Zn4MgO5 (R3m, #160), neutral Zn self-interstitial (Zn(i)), pure-element reservoirs, 30-atom supercell | PBE | formation energy E_f: 3.49 eV
B2NAs (P3m1) | PBE | volume: 9.9 Å^3/atom
CsCl-type CoFe | PBE | lattice parameter along the a axis: 2.847 Å | density: 8.257 g/cm³ | mean nearest-neighbor separation: 2.466 Å | shortest interatomic distance d_min: 2.466 Å; vs experimental value: a = 2.856 Å (wairauite), density = 8.2 g/cm³ (wairauite)
PtZrSe4, free-standing 2D crystal | PBE | ionisation energy: 4.84 eV
Ga2TeSe (P3m1, #156) | HSE06@PBE | theoretical E_gap: 0.93 eV; vs experimental value: GaTe0.5Se0.5 (alloy, monoclinic, C2/m): band gap = 1.8 eV (nanostructure, photoluminescence)
In2CS (R3m, #160) | PET-OMAD-S (machine-learned potential) | volume: 20.6 Å^3/atom
Cu6Ni (C2/m, #12) | r2SCAN | shortest interatomic distance d_min: 2.494 Å
Al4GaInP4As2 (C2, #5), neutral Ga self-interstitial (Ga(i)), supercell size: 48 atoms | PBEsol | theoretical largest gap near EF: 0.592 eV | theoretical energy of the lowest unoccupied state relative to the highest occupied state: 0.000 eV
ZrVC2 (R-3m), (10-10) surface, 4.5 Å film | MACE-MPA-0 (machine-learned potential) | E_surf: 3.05 J m-2
rock-salt ScN (Fm-3m), O substituting for N, 3.7% O | rev-vdW-DF2 | theoretical energy of the lowest unoccupied state relative to the highest occupied state: 0.000 eV
PdCoSi2(001) surface (P21, #4), 9.3 Å thick layer | PBE | E_surf: 1.17 J m-2
Y2Ni2Al (Immm) | PET-OMat-S (machine-learned potential) | ΔEf: -0.56 eV atom⁻¹
CaAg (Cmcm), (001) surface, 4.6 Å film | MACE-MPA-0 (machine-learned potential) | E_surf: 0.60 J m-2
YLu2LaO6 (Pm, #6) | LDA | hole effective mass mh* harmonically averaged over directions: 0.975 m_0 | ΔH_mix relative to La3YO6 (Pm) and Lu3YO6 (Pm): 27.35 meV/atom
Co2CrSi(110) surface (Fm-3m, #225), 5.9 Å thick layer | optB88-vdW | work function φ: 4.66 eV
alpha-Ta(110) surface, 13.9 Å thick layer | LDA | N(E) within ~0.2 eV of EF: 1.284 states/eV per atom